{"compound": "TiNb2C", "space_group": "P63/mmc", "system": "(10-10) surface, 5.3 Å film", "method": "r²SCAN+SOC", "electron work function [eV]": 3.7}
{"compound": "RuV₂", "system": "(0001) slab, approx. thickness: 13 Å, orientation: {111} (parent cubic basis), substitution: Cr for outermost V", "method": "PBEsol", "electron work function [eV]": 4.5}
{"compound": "Al₃Au₄(1 1 0) surface", "space_group": "I4/mmm", "system": "9.8 Å thick layer", "method": "HSE06", "electron work function [eV]": 4.7}
{"compound": "AgCu9", "space_group": "P4/mmm", "system": "(110) surface, 3.7 Å film", "method": "LDA", "electron work function [eV]": 4.9}
{"compound": "Nb₃Ag₂Se₆Te(0 1 0) surface", "space_group": "Amm2", "system": "5.1 Å thick layer", "method": "optB88-vdW", "electron work function [eV]": 5.0}
{"compound": "In₃Ag₂(1 0 0) surface", "space_group": "C2/m", "system": "13.5 Å thick layer", "method": "r²SCAN+rVV10", "electron work function [eV]": 4.1}
{"compound": "Zr₂Sc₂N₃(0 0 1) surface", "space_group": "C2/m", "system": "5.4 Å thick layer", "method": "r²SCAN+SOC", "electron work function [eV]": 3.4}
{"compound": "Pd₄Nb₅As₄", "system": "(110) slab, thickness: approx. 7 Å", "method": "OFR2", "electron work function [eV]": 4.1}
{"compound": "AlMoTaTi(1 1 0) surface", "space_group": "P4mm", "system": "6.9 Å thick layer", "method": "PBEsol", "electron work function [eV]": 4.8}
{"compound": "Ca4Ir", "space_group": "I41/amd", "system": "(001) surface, 6.1 Å film", "method": "vdW-DF3-opt2", "electron work function [eV]": 3.1}
{"compound": "Ru₃Ti₂Y(1 1 0) surface", "space_group": "P4/mmm", "system": "8.8 Å thick layer", "method": "r2SCAN", "electron work function [eV]": 4.0}
{"compound": "monoclinic 1T'-WTe₂", "system": "atomically thin sheet, 4 ML", "experiment": "WTe2 (Pmn21): work function = 4.9 eV ((001) face, laser ARPES)", "method": "optB88-vdW", "electron work function [eV]": 4.6}
{"compound": "BiIn₂Sr", "system": "(100) slab, thickness t ≈ 10 Å (ordered-cell indices), Tl substitution at the outermost In sites", "method": "HISS+SOC", "electron work function [eV]": 3.1}
{"compound": "NiSrGeN(1 0 0) surface", "space_group": "P4/nmm", "system": "5.6 Å thick layer", "method": "r2SCAN", "electron work function [eV]": 3.2}
{"compound": "Zn₂Lu(1 1 0) surface", "space_group": "Imma", "system": "5.5 Å thick layer", "method": "r2SCAN", "electron work function [eV]": 3.6}
{"compound": "PdAsO₄(1 1 0) surface", "space_group": "I4₁md", "system": "6.9 Å thick layer", "method": "r2SCAN", "electron work function [eV]": 7.3}